Calculations on ordered Sc$_{0.5}$Al$_{0.5}$N in R$\bar{3}$m with DFT (PBEsol) yield an atomic volume of 10 Å³ per atom. Calculations on NaAg$_{3}$I$_{4}$ in P$\bar{4}$3m with DFT (PBEsol) yield an atomic volume of 36 Å³ per atom. With DFT-LDA, we obtain for In2SbP in P-4m2 an atomic volume of 29 Å³ per atom. With MACE-MPA-0 (machine-learned potential), we obtain for matlockite-type SrFCl an atomic volume of 20 Å³ per atom. Measurements on it find a volume of 19.74 Å³/atom (diffraction). With PBE+D3(BJ), we obtain for HfSnS2Se2 in P2/m an atomic volume of 24 Å³ per atom. With DFT (PBEsol), we obtain for YHf$_{3}$ in Imm2 an atomic volume of 23 Å³ per atom. Calculations on InAlO$_{3}$ in R32 with DFT (PBE) yield an atomic volume of 11 Å³ per atom. Calculations on GaSc$_{2}$N$_{3}$ in P$\bar{3}$m1 with DFT (PBE) yield an atomic volume of 11 Å³ per atom. Calculations on HfTiSnSiO$_{8}$ in I$\bar{4}$m2 with DFT (r2SCAN) yield an atomic volume of 11 Å³ per atom. With PET-OMat-S (machine-learned potential), we obtain for rhombohedral C4CrTi2W in R-3m an atomic volume of 10 Å³ per atom. Calculations on NiAl$_{3}$ in R$\bar{3}$m with DFT (PBE) yield an atomic volume of 15 Å³ per atom. With PET-OMAD-S (machine-learned potential), we obtain for Al6P2SbAs3 in Cm an atomic volume of 23 Å³ per atom.